Formula	Space group	Method	Atomic volume [Å³ per atom]	experimental value
C7H5N3S2	P1	r2SCAN	15.2	-
CuGaLiNi	F-43m	r2SCAN	11.7	-
Rb2BaOs2O7	I4/mmm	r2SCAN	14.6	-
Ba2CrO6Ru	P-3m1	r2SCAN	14.2	-
Ge2O6Pb	P-31m	HSEsol	10.4	-
SrTe2Th	R-3m	r2SCAN+rVV10	33.4	-
O5Sc2SeSr3	P4/mmm	r2SCAN	16.6	-
Hf3LaN5	Cmcm	PBE	13.3	-
CaH3Li	Pnma	r2SCAN	10.3	-
ordered Sc0.5Al0.5N	P3m1	r2SCAN+rVV10	11.2	-
F6PbPd	R-3m	HSE06	13.7	-
As2BaRb4	Pnma	r2SCAN+rVV10	42.2	-
BIr	P6_3/mmc	r2SCAN	10.4	-
B4FeU	Pbam	r2SCAN	9.6	-
Cl4MgTl2	I-42m	r2SCAN+rVV10	28.4	-
CaPbSr	R-3m	r2SCAN	40.0	CaPbSr (Pnma): volume 35.84 Å³/atom (diffraction)
rock-salt SnS	Fm-3m	r2SCAN+rVV10	24.1	volume 24.39 Å³/atom (diffraction)
LaNi2Si	R-3m	PBE	17.6	volume 17.63 Å³/atom (293 K, diffraction)
ordered HfI0.5Br1.5	Pmn2_1	r2SCAN+rVV10	27.0	-
MgPd2	Pnma	r2SCAN	15.3	-
NaGd3As2S2	R-3m	r2SCAN+rVV10	24.4	-
SnNb3S6	P63/mcm	r2SCAN	21.3	-
CoOsBe4	Imm2	r2SCAN	9.1	-
Au2C4N4PdRb2	P-1	HSE06	25.6	-